DFT results

[r²SCAN] Bi₃Y₅O₁₂ in Im-3m: net moment = 0.00 μB per atom
[r²SCAN] Cr₂MoNd₃B₁₂ in C2/m (remark: 4f moments left out): net moment = 0.00 μB per atom
[r2SCAN+rVV10] InLaTe in P4/nmm, (1 1 0) surface plane: work function = 3.41 eV
[r²SCAN] CdGaAlSiAs4 in I-4, (110) surface: surface energy = 0.71 J/m²
[r²SCAN] IrW₂B₆ in Cmcm: shear modulus = 252 GPa, Young's modulus = 600 GPa
[r²SCAN] RhRuZrY₄N in C2, (3 1 1) surface plane: surface energy = 1.39 J/m²
[r2SCAN+rVV10] Bi₃SrBa₃ in R3c: density = 6.51 g/cm³, energy above competing phases = 30 meV/atom, cohesive energy = 3.47 eV/atom, states at Fermi level = 0.98 per eV per atom
[Ziman's formula (on r2SCAN's electron-phonon coupling, with PBEsol's spin-orbit correction)] BiSc₃Sb₂ in P-3m1, spin-orbit: if heavy: rise of the phonon-limited resistivity with temperature at 300 K in r2SCAN, with any correction for spin-orbit coupling = 0.368 % per K
[r²SCAN] Hf₃YO₃N₃ in R-3, (11-20) surface plane: surface energy = 1.50 J/m²
[r²SCAN] hafnium titanate in P2/c: density = 7.67 g/cm³, energy above competing phases = 17 meV/atom, cohesive energy = 7.28 eV/atom [experimental value: HfTiO4 (Pbcn): density 7.21 g/cm³]
[r²SCAN] Ba8Bi10O27 in R-3: net moment = 0.00 μB per atom
[r2SCAN, at 300 K with vibrations] Cu₂Lu₂O₅ in Pna2₁: volume at 300 K with vibrations by r2SCAN = 12.57 Å³ per atom [experimental value: volume 12.50 Å³/atom (diffraction)]
[r²SCAN] Ni4SiB in P4/nbm, (102) surface, no spin: work function = 4.86 eV
[r2SCAN+rVV10] Mo2Tc in P-3m1: volume = 15.1 Å³ per atom
[G0W0@r2SCAN (with r2SCAN's spin-orbit coupling added)] LiCa2SbO in P4/mmm: theoretical least direct gap by G0W0 with spin-orbit coupling = 1.45 eV, theoretical excess of the least direct gap over the band gap by G0W0 with spin-orbit coupling = 0.00 eV
[r²SCAN] Be₄ZnTe₅ in R3m: volume = 23.8 Å³ per atom
[r²SCAN] Ir3AlBi2 in P-62m, (0001) surface: surface energy = 0.36 J/m²
[AMSET without the carriers' screening of phonons (r2SCAN's bands fitted to HSE06's, with spin-orbit coupling)] In₈Sc₂O₁₁ in I4/m, temperature: 900, bands: hse06, carriers: electrons, doping: 19: Seebeck coefficient with 10¹⁹ electrons per cm³ at 900 K by AMSET = -270 μV/K, peak power factor with electrons at 900 K by AMSET = 3.2 μW/(cm K²), peak power factor with electrons at 900 K by AMSET along the best axis = 4.8 μW/(cm K²), ratio of the best axis's peak power factor with electrons at 900 K by AMSET to the worst axis's at that doping = 1.9, peak figure of merit with electrons at 900 K for an assumed lattice = 0.24
[r2SCAN+U] GaFeF₅ in C2/m: shear modulus = 39 GPa, Young's modulus = 93 GPa
[r2SCAN+D4] Cd₂Te₃I₄ in P-3m1: bulk modulus = 18 GPa
[r2SCANh] SnCd₂SiP₄ in I-4: net moment = 0.00 μB per atom
[r²SCAN] GaScBiO₄ in R-3m, (01-12) surface plane: surface energy = 0.56 J/m²
[r2SCAN+rVV10] Al₄As₂S₃ in Cmc2₁: density = 2.89 g/cm³, energy above competing phases = 32 meV/atom, cohesive energy = 4.31 eV/atom
[r2SCAN+rVV10] MgGe₃N₄ in P2₁2₁2₁: shear modulus = 77 GPa, Young's modulus = 194 GPa
[isotropic Eliashberg theory in r2SCAN] TiGe in Cmcm, spin-orbit: if heavy: superconducting temperature by isotropic Eliashberg theory = 0.0 K
[r²SCAN] Cu₅LiRb₂Se₆ in P-4m2: density = 5.06 g/cm³, energy above competing phases = 25 meV/atom, cohesive energy = 3.32 eV/atom, states at Fermi level = 0.63 per eV per atom
[r²SCAN] PtRb₂ in Fm-3m: net moment = 0.00 μB per atom
[Boltzmann equation in PET-MAD, on a structure that the potential relaxed and DFT didn't] CuRb₂CsSiTe₄ in Cm, temperature: 300: mean lattice thermal conductivity at 300 K by the Boltzmann equation in a learned potential = 0.31 W/(m K), lattice thermal conductivity in its best direction at 300 K by the Boltzmann equation in a learned potential = 0.41 W/(m K), lattice thermal conductivity in its worst direction at 300 K by the Boltzmann equation in a learned potential = 0.24 W/(m K), ratio of the best direction's lattice thermal conductivity to the worst's at 300 K by the Boltzmann equation in a learned potential = 1.72, mean lattice thermal conductivity with one isotope of each element at 300 K by the Boltzmann equation in a learned potential = 0.31 W/(m K), mean width of the phonons, as a share of their frequency, at 300 K by the Boltzmann equation in a learned potential = 6.45 %
[r²SCAN] WTa₄Ti₄Hf in P4/m: net moment = 0.00 μB per atom
[r²SCAN] Ga₂Cd₂TlKRb₄Se₈ in P2₁, temperature: 300: lattice thermal conductivity in its best direction at 300 K by the Boltzmann equation in r2SCAN = 0.32 W/(m K), mean lattice thermal conductivity with one isotope of each element at 300 K by the Boltzmann equation in r2SCAN = 0.25 W/(m K), share of the heat-carrying phonons' scattering that is by four-phonon collisions at 300 K by the Boltzmann equation in r2SCAN = 18.7 %, free path beyond which half of the heat is carried at 300 K by the Boltzmann equation in r2SCAN = 3.5 nm, lattice thermal conductivity along a at 300 K by the Boltzmann equation in r2SCAN = 0.20 W/(m K), lattice thermal conductivity along b at 300 K by the Boltzmann equation in r2SCAN = 0.22 W/(m K)
[r²SCAN] BaNi2P8 in Fm-3m: net moment = 0.00 μB per atom
[TASK] SnPt₂S₆ in P-31m: theoretical excess of the least direct gap over the band gap in TASK = 0.08 eV